First-principles data

formula; symmetry; system; theory; remark; result; experimental value
PbHgTe2; P3m1; -; HSE06; -; calculated Eg (direct) 0.997 eV; -
YCuOS; Pmm2; -; MACE-MPA-0 (machine-learned potential); -; min. optical phonon freq. at Γ (imag. as negative) 93.94 cm-1; -
K2WCl6; Fm-3m; -; r2SCAN; -; average volume per atom 26.1 Å³/atom; -
Cu7Zn; P2/m; +1.6% biaxial strain parallel to (001), zero out-of-plane strain; PBE; -; "mean nearest-neighbour distance 2.588 Å; shortest center-to-vertex distance in the Cu coordination polyhedron 2.575 Å; first-shell Cu bond distance (max.) 2.644 Å"; -
GaN; -; -; PET-MAD-S 1.6 (machine-learned potential); -; "elastic stiffness constant C44 93.66 GPa; polycrystalline Poisson's ratio ν (Hill average) 0.257; empirically estimated Vickers hardness 16.53 GPa; isotropic aggregate VP 7.398 km s⁻¹; polycrystalline transverse sound velocity 4.231 km s⁻¹; Debye temperature from elastic constants 622.4 K"; C44 105 GPa (wurtzite, single crystal, bulk), Poisson's ratio 0.18 (single crystal, 298 K), microindentation hardness 10.2 GPa (wurtzite), longitudinal speed of sound 7.799 km/s (single crystal, average of measured single-crystal elastic constants), transverse speed of sound 4.44 km/s (from the single-crystal elastic constants), Debye temperature 592 K (calorimetric, T→0 limit from published cryogenic heat capacities)
HgSiSb2; R3m; 4.5 GPa; MACE-MPA-0 (machine-learned potential); -; average volume per atom 29.5 Å³/atom; -
Cu3NbSe3S; R3m; (11-20) plane strained biaxially by +2%; PBE; -; "direction-averaged hole mass mh (harmonic mean) 0.673 mₑ; strain energy per atom 3.657 meV/atom; mean in-plane stress (negative in compression) 1.336 GPa"; -
NaC; I4_1/acd; (001) plane strained biaxially by +2.25%; PBE; -; "strain energy per atom 3.473 meV/atom; mean in-plane stress (negative in compression) 1.378 GPa"; -
cubic BaCl2; Fm-3m; +0.5% uniaxial strain along [001]; GLLB-SC; doubtful; direction-averaged hole mass mh (harmonic mean) 1.327 mₑ; -
Mg5ZnS6; C2/m; -1% uniaxial strain parallel to [100]; PBEsol; -; average volume per atom 17.0 Å³/atom; -
Hf3ZrSe8; -; sheet; PBE; -; calculated electronic band gap 0.56 eV; -
Li2NbPO6; R3; -; SevenNet-l3i5 (machine-learned potential); -; "isotropic shear modulus μ (Hill approximation) 37.99 GPa; Young's modulus (Voigt–Reuss–Hill average) 99.04 GPa; elastic stiffness constant C11 229.8 GPa; elastic stiffness constant C12 110.2 GPa; elastic stiffness constant C13 13.36 GPa; elastic stiffness constant C33 112.5 GPa"; -
ScTaSe2Te2; P-6m2; -; LAK; -; electronic density of states near the Fermi level (within about 0.2 eV) 0.799 states/eV per atom; -
ordered Sn0.75Si0.25O2; Cmmm; (100) plane strained biaxially by +1%; BLYP; -; me* 0.20 mₑ; -
ordered Sn0.5Si1.5GeC; Cm; -2% uniaxial strain parallel to [001]; PBEsol; -; "first-shell C bond distance (max.) 2.220 Å; mean lateral strain ε_lat 0.530 %"; -
LiCu3Cr2F12; Cmmm; -; PBE+U; -; net magnetic moment μ 0.22 μB per atom; -